Simulation summary

## CuBSeS [Cc]
r²SCANh results
computed minimum direct band gap: 2.27 eV
computed band-gap energy (incl. SOC): 2.26 eV
density ρ: 5.00 g/cm^3
formation energy ΔEcp relative to the most competing phases: 10 meV per atom

## MgS [F-43m, No. 216]
HSE06 results
computed band gap Eg: 4.57 eV

## BaMn15S16 [R-3m, No. 166]
HSE06 results
enthalpy of formation: -1.19 eV/atom

## BaAlSi [P-6m2, No. 187]
r2SCAN results
density ρ: 3.82 g/cm^3
formation energy ΔEcp relative to the most competing phases: -31 meV per atom
cohesive energy per atom: 3.90 eV/atom
DOS(EF): 0.46 per eV per atom

## HgAsO3I [P-1, No. 2], (001)-oriented surface
r²SCAN+rVV10 results
E_surf: 0.09 J m⁻²

## ScRe3N6 [P63/mcm, No. 193]
r2SCAN results
magnetic moment per atom: 0.00 Bohr magnetons per atom

## TbNiRhAs2 [P4/nmm], (100) surface, no spin
r2SCAN results
E_surf: 1.07 J m⁻²

## In4P3N9 [P21, No. 4], indium-site tin (SnIn)
the study of a defect in HSE06 (with r²SCAN's lattice and size correction) results
HSE06 depth of the Sn donor level below the CBM: 0.93 eV
HSE06 defect acceptor level above the VBM: 1.64 eV
HSE06 energy separation between the deepest defect level and the nearest band edge: 0.93 eV

## TaMo7Ge4Si12 [P4/mmm, No. 123]
r2SCAN results
K0: 205 GPa

## Zn8(NH2)3(OH)2F11 [P1, No. 1], (100)-oriented surface
r2SCAN results
E_surf: 0.32 J m⁻²

## Zn4B6O13 [I-43m, No. 217]
HSE06 results
computed minimum direct band gap: 5.70 eV
experiment: band gap 5.71 eV (UV cutoff edge in transmission)

## Li2HgS2 [Pna21, No. 33]
r²SCAN+rVV10 results
enthalpy of formation: -0.93 eV/atom